First-principles data

compound & symmetry & system & method & remark & result & experiment \\
\hline
monoclinic Sc$_{2}$In$_{3}$AlN$_{6}$ & P2/m & O incorporated on the N sublattice (next to 2 Al, 3 In and 1 Sc), 1 in 12 & SevenNet-l3i5 (machine-learned potential) & - & substitutional energy -2.65 eV & - \\
hexagonal Ti$_{3}$Cu$_{4}$Si$_{2}$ & P$\bar{6}$2m & - & PET-MAD-S 1.6 (machine-learned potential) & - & incompressibility 146 GPa & - \\
PtGeS & Pca21 & (110) surface, 8.3 Å film & rMS-RPBEl & doubtful: it includes the strain energy of another functional's geometry & surface energy 1.26 J/m2 & - \\
tetragonal Cs$_{3}$MnI$_{5}$ & I4/mcm & - & r²SCAN & - & maximum site-projected spin moment 4.520 μ_B & - \\
SrIrNiSb$_{2}$ & - & slab cut parallel to the (100) plane, about 11 Å thick (on the ordered crystal's own axes), with Ru for the outermost Ir & TM & - & density of states within about 0.2 eV of the Fermi energy 0.710 states/eV per atom & - \\
K2Pd2CoS4 & Fmmm & - & GGA-PBEsol & - & speed of sound (longitudinal, polycrystalline) 3.134 km s⁻¹; shear sound speed (polycrystalline) 1.427 km s⁻¹; Debye temperature from elastic constants 170.6 K & - \\
cesium manganese hydride Cs₃MnH₅ & I4/mcm, no. 140 & - & WC & - & maximum site-projected spin moment 4.037 μ_B & - \\
rhombohedral Ti$_{6}$HfCN$_{6}$ & R3m & - & r²SCAN & - & unit-cell edge length a 3.042 angstrom; c-axis length 51.90 angstrom & - \\
triclinic In$_{7}$GaSe$_{4}$S$_{4}$ & P1 & Sb incorporated on the Se sublattice (site 1 of 4), 1 in 8 & mTASK & doubtful & calculated largest energy gap near the Fermi level 1.377 eV & - \\
triclinic Ba$_{2}$Mg$_{2}$Sb$_{3}$ & P$\bar{1}$ & neutral H at an interstitial site, 28-atom cell & GGA-PBEsol & doubtful & total magnetization of the cell 0.330 μ_B; maximum site-projected spin moment 0.030 μ_B & - \\
rhombohedral CoNi$_{2}$Zn & R$\bar{3}$m & (11$\bar{2}$0) surface plane, 3.8 Å film & GGA-PBEsol & - & density of states within about 0.2 eV of the Fermi energy 1.285 states/eV per atom; spin polarisation in the vicinity of the Fermi level -69.17 %; maximum site-projected spin moment 1.947 μ_B & - \\
hexagonal HfTaB$_{4}$ & P6/mmm & - & optB88-vdW & doubtful & density of states within about 0.4 eV of the Fermi energy 0.240 states/eV per atom & - \\
orthorhombic La$_{7}$YHf$_{6}$ & Amm2 & - & GGA-PBEsol & - & formation enthalpy 0.15 eV per atom & - \\
orthorhombic LaSc$_{3}$H$_{4}$I$_{8}$ & Imm2 & - & HSE06+D3 & - & ρ 5.220 g/cm^3; average nearest-neighbor distance 2.593 angstrom; unit-cell edge length a 3.892 angstrom; lattice constant b 31.26 angstrom; c-axis length 6.761 angstrom; mean nearest-neighbour (NN) distance of lanthanum for a coordination number of 3 2.375 angstrom & - \\
double perovskite La$_{2}$CoPtO$_{6}$ & - & - & optB88-vdW & - & maximum site-projected spin moment 2.382 μ_B & ordered moment = 2.8 μB (monoclinic double perovskite, for Co, 12 K, neutron powder diffraction) \\
orthorhombic ordered CdS$_{0.5}$Se$_{0.5}$ & Pmmn & (100) surface plane, 7.8 Å film & GGA-PBEsol & - & CBM depth below vacuum 4.98 eV & - \\